Simulation summary

Calculations on Tl3AsS4 (Pnma) (on the r2SCAN+rVV10 structure) with G0W0@PBE yield a calculated energy band gap of 2.37 eV. Experimentally, Tl3AsS4 (Pnma) has a band gap of 1.8 eV.

With r2SCAN0, we obtain for rock-salt AgF (Fm$\bar{3}$m) a maximum phonon frequency at Γ with the non-analytical term correction of 314 cm-1 and a long-wavelength LO phonon frequency ω$_{LO}$ of 314 cm-1. Measurements on it find a zone-centre LO phonon of 9.6 THz (NaCl structure).

Calculations on cubic BaF$_{2}$ with optB86b-vdW yield a formation energy from the elements of -4.05 eV atom⁻¹. As measured, it has a formation enthalpy of -287 kcal/mol (fluorite type, 298 K).

With PBE+D3, we obtain for MoI$_{2}$ (Cmce) a net magnetization of 0.00 μB per atom.

Calculations on B2 RuHf with DFT-PBE yield an atomic volume of 17.1 A^3/atom. As measured, it has a volume of 16.77 Å³/atom (diffraction).

With PBE0, we obtain for W$_{3}$Al$_{2}$O$_{12}$ (Pbcn) a stiffness matrix element C33 of 149 GPa, a stiffness matrix element C44 of 53.5 GPa and a stiffness matrix element C66 of 38.4 GPa.

Calculations on pseudowollastonite-type SrSiO$_{3}$ with MS2 yield an atomic volume of 14.9 A^3/atom. As measured, it has a volume of 14.87 Å³/atom (293 K, diffraction).

With r2SCAN+D3, we obtain for Rh$_{2}$S$_{3}$ (Pbcn) an atomic volume of 15.5 A^3/atom. As measured, Rh2S3 (Pbcn) has a volume of 15.54 Å³/atom (diffraction).

Calculations on SrB$_{4}$O$_{7}$ (Pmn2$_{1}$) with AM05 yield a cell parameter a of 10.742 Å, a b of 4.432 Å and a unit-cell edge length c of 4.242 Å. Experimentally, SrB4O7 (Pmn21) has a = 10.706, b = 4.431, c = 4.237 Å (diffraction, on the paper's own axes).

With LAK, we obtain for magnetoplumbite (Fe$_{12}$PbO$_{19}$) a net magnetization of 0.62 μB per atom. Experimentally, Fe12PbO19 (P63/mmc) has a saturation moment per atom of 0.613 μB (magnetoplumbite, low temperature).

Calculations on Sc$_{2}$CdS$_{4}$ thiospinel with revPBE yield an atomic volume of 23.2 A^3/atom.

Calculations on CuGd$_{2}$BaO$_{5}$ (Pnma) with HSEsol yield a high-frequency dielectric constant of 4.39.

With HSE06, corrected for spin-orbit coupling, we obtain for wittichenite Cu$_{3}$BiS$_{3}$ a formation energy from the elements of -0.30 eV atom⁻¹. Experimentally, it has a formation enthalpy of -210 kJ/mol, or -0.311 eV per atom (at 298 K, by electromotive force measurements).

With G0W0@r2SCAN, we obtain for alpha-FeP$_{4}$ (r2SCAN-optimized structure) a calculated minimum direct band gap of 1.37 eV. Experiment gives it a band gap of 0.32 eV (monoclinic, 300 K, thermal gap, twice the resistivity activation energy, resistivity vs temperature).

Calculations on NiSO4 (Cmcm) with optB86b-vdW (remark: in its own antiferromagnetic order) yield a net magnetization of 0.00 μB per atom.

Calculations on PbAlO$_{4}$B (Pnma) with vdW-DF2 yield an atomic volume of 12.3 A^3/atom. Experiment gives PbAlO4B (Pnma) a volume of 11.33 Å³/atom (diffraction).